rhombohedral K2Sn2O3: calculated and measured properties

Lattice constant a: calculated: DFT-PBE 6.141 Å; DFT-PBEsol 6.025 Å | expt.: 6.001 Å (single crystal, single-crystal X-ray diffraction)
Density: calculated: DFT-PBE 3.841 g/cm³; r2SCAN+rVV10 4.16 g/cm³; DFT-HSE06 3.99 g/cm³; rev-vdW-DF2 4.04 g/cm³; DFT-r2SCAN 4.05 g/cm³; DFT-PBEsol 4.092 g/cm³ | expt.: 3.98 g/cm³ (rhombohedral)
Volume: calculated: r2SCAN+rVV10 20.74 Å³/atom; DFT (LDA) 19.67 Å³/atom; DFT-PBE 22.46 Å³/atom; SevenNet-0 (machine-learned potential) 22.55 Å³/atom; DFT-r2SCAN 21.28 Å³/atom; SevenNet-0+D3(BJ) (machine-learned potential) 21.05 Å³/atom; MACE-MPA-0 (machine-learned potential) 22.98 Å³/atom; SCAN 21.09 Å³/atom; rev-vdW-DF2 21.36 Å³/atom; DFT-HSE06 21.6 Å³/atom; MACE-MPA-0+D3(BJ) (machine-learned potential) 21.88 Å³/atom; PBE+D3(BJ) 21.18 Å³/atom; DFT-PBEsol 21.08 Å³/atom | expt.: 21.28 Å³/atom (diffraction)
Lattice constant c: calculated: DFT-PBEsol 14.08 Å; DFT-PBE 14.44 Å | expt.: 14.327 Å (single crystal, single-crystal X-ray diffraction)